[SOGGA] Ru₄WSc₃ (space group P4/mmm, No. 123): atomic volume = 15.5 A^3/atom
[DFT-PBEsol] Rh₃Ca₂Sb (space group R3̄m, No. 166): atomic volume = 18.6 A^3/atom
[DFT-HSE06] TaPd2 (space group Immm), -1.5% biaxial strain in the (100) plane: atomic volume = 15.4 A^3/atom; vs measured: unstrained TaPd2 (Immm): volume 15.36 Å³/atom (diffraction)
[GFN1-xTB (tight binding)] Al2PAs (space group P-4m2), at 2 GPa: atomic volume = 20.9 A^3/atom
[PET-OMAD-S (machine-learned potential)] ordered MgSe₀.₅Te₀.₅ (space group R3̄m, No. 166), -1.6% (0001) biaxial strain: atomic volume = 22.4 A^3/atom
[DFT-HSE06] WYMgSrO₆ (space group Cm, No. 8): atomic volume = 12.8 A^3/atom
[DFT-r2SCAN] Ga₂InY₃La₃Ge₃ (space group C2, No. 5), -1.5% (001) biaxial strain: atomic volume = 25.7 A^3/atom
[HSE12s] Sc₆Ca₄O₁₃ (space group I4̄3m, No. 217): atomic volume = 17.8 A^3/atom
[DFT (LDA)] ZnCo₂HfGe₂ (space group P3̄m1, No. 164): atomic volume = 13.4 A^3/atom
[revPBE0] SnCdAuCuTe₄ (space group I4̄, No. 82): atomic volume = 32.3 A^3/atom
[PET-OMat-S+D3(BJ) (machine-learned potential)] AgAlS2 (space group R-3m): atomic volume = 19.3 A^3/atom; vs measured: AgAlS2 (P3m1): volume 18.14 Å³/atom (diffraction)
[PET-OMat-S (machine-learned potential)] In₆PSb₅ (space group C222, No. 21), at 0.5 GPa: atomic volume = 34.2 A^3/atom
[GFN1-xTB (tight binding)] ZnAg₂Cl₄ (space group I4̄2m, No. 121): atomic volume = 28.7 A^3/atom
[PET-OMat-S (machine-learned potential)] Ta₄CN (space group C2/m, No. 12): atomic volume = 13.7 A^3/atom
[DFT (LDA)] ordered Zn₀.₅Cd₀.₅Te (space group P4̄m2, No. 115): atomic volume = 30.3 A^3/atom
[WC] delafossite CuLaO₂: atomic volume = 17.8 A^3/atom; vs measured: volume 18.10 Å³/atom (diffraction)
[vdW-DF3-opt2] AuAs (space group I4/mmm, No. 139): atomic volume = 20.0 A^3/atom
[HSE06+D3(BJ)] Ti₂TaS₅Se (space group P3m1, No. 156): atomic volume = 18.4 A^3/atom
[PET-MAD-S 1.6 (machine-learned potential)] IrLa (space group Cmcm, No. 63): atomic volume = 23.6 A^3/atom
[DFT-PBEsol] W₃HfTa (space group I4mm, No. 107): atomic volume = 16.9 A^3/atom
[DFT-r2SCAN] ordered In₀.₄Ga₀.₂Al₀.₄P₀.₆Sb₀.₄ (space group Cm, No. 8): atomic volume = 25.7 A^3/atom
[DFT-r2SCAN] ordered BaMgSe₀.₅S₁.₅ (space group Pmm2, No. 25), -1% uniaxial deformation along [001]: atomic volume = 26.1 A^3/atom
[DFT-PBEsol] CdZn₃Mg₂O₆ (space group P1, No. 1): atomic volume = 12.4 A^3/atom
[DFT-r2SCAN] ordered Ba₀.₅Ca₀.₅Eu₂ (space group P4/mmm, No. 123): atomic volume = 47.1 A^3/atom
[PET-OMat-S (machine-learned potential)] GaSb (space group R3̄m, No. 166): atomic volume = 30.4 A^3/atom
[DFT-r2SCAN] DyPtBi (space group F-43m): atomic volume = 25.3 A^3/atom
[PET-MAD-S 1.6 (machine-learned potential)] MgB2C2 (space group Pnnm), at 20 GPa: atomic volume = 8.0 A^3/atom
[PBEsol0+SOC] ordered MgAs₀.₅P₃.₅ (space group P1, No. 1), +2% (001) biaxial strain: atomic volume = 20.2 A^3/atom
[rVV10] V2S5 (space group P21/m), +1% biaxial strain in the (001) plane: atomic volume = 21.1 A^3/atom
[DFT-r2SCAN] ordered GaAs₀.₄Sb₀.₆ (space group R3̄m, No. 166): atomic volume = 21.8 A^3/atom
[DFT-PBEsol] ordered Hg₀.₇₅Zn₀.₂₅S₀.₂₅Te₀.₇₅ (space group R3m, No. 160), -1.2% (112̄0) biaxial strain: atomic volume = 29.9 A^3/atom
[DFT (LDA)] ordered Ga₀.₄Al₀.₆As (space group Cm, No. 8), at 4 GPa: atomic volume = 21.2 A^3/atom